First-principles data

- monoclinic FeMo2Ni2 in C2/m: PET-OMat-S (machine-learned potential) (remark: not the ground state) volume per atom 12.8 A^3/atom
- TiTaSi2 in P-6m2: DFT-PBEsol volume per atom 15.1 A^3/atom
- rhombohedral caesium hexafluorobismuthate in R-3: SevenNet-0 (machine-learned potential) volume per atom 20.8 A^3/atom [expt.: volume = 18.78 Å³/atom (diffraction)]
- monoclinic PtMo3Te2Se6 in Pm: rVV10 volume per atom 23.1 A^3/atom
- hexagonal BaGa5 in P6/mmm: DFT (LDA) volume per atom 21.2 A^3/atom
- orthorhombic MgZnSnO4 in Imma: SevenNet-l3i5 (machine-learned potential) volume per atom 11.9 A^3/atom
- rhombohedral Al5PAs3Sb in R3m: DFT-PBEsol volume per atom 23.5 A^3/atom
- ZrGa2-type TiAl2: DFT (r2SCAN) volume per atom 15.7 A^3/atom [expt.: volume = 16.09 Å³/atom (diffraction)]
- cubic HfZrRu2 in Fm-3m: DFT-PBE volume per atom 17.2 A^3/atom
- rhombohedral SnGe in R-3m: PET-MAD-S 1.6 (machine-learned potential) volume per atom 29.0 A^3/atom
- TaNbMoP3 in Amm2: SevenNet-0 (machine-learned potential) volume per atom 15.5 A^3/atom
- rhombohedral vanadium tribromide in R-3: rev-vdW-DF2 volume per atom 26.3 A^3/atom
- monoclinic SnGeSb4Te5S3 in Cm: DFT (LDA) volume per atom 27.9 A^3/atom
- orthorhombic GeSiO4 in C2221: DFT-PBE volume per atom 15.3 A^3/atom
- monoclinic Al4BP5 in Cm: SevenNet-0 (machine-learned potential) volume per atom 18.8 A^3/atom
- tetragonal ZnCdTe2 in P-4m2: PET-MAD-S 1.6 (machine-learned potential) volume per atom 31.7 A^3/atom
- monoclinic Mn2Fe2Co in Cm: DFT-PBEsol volume per atom 10.1 A^3/atom
- half-Heusler YAuPb: DFT-PBE volume per atom 26.9 A^3/atom [expt.: volume = 25.39 Å³/atom (diffraction)]
- TiWCN in P3m1: DFT-PBE volume per atom 10.3 A^3/atom
- rhombohedral GaIn3O6 in R3: optB88-vdW volume per atom 12.4 A^3/atom
- ZnAs2 in I4122: DFT (r2SCAN) volume per atom 21.5 A^3/atom [expt.: ZnAs2 (P21/c): volume = 23.29 Å³/atom (diffraction)]
- monoclinic hafnium zirconate in P21: DFT-PBEsol volume per atom 11.5 A^3/atom
- cubic BaPtAs in P213: PET-OMat-S (machine-learned potential) volume per atom 26.6 A^3/atom
- orthorhombic RbKCu2O4 in Amm2: DFT-PBEsol volume per atom 18.3 A^3/atom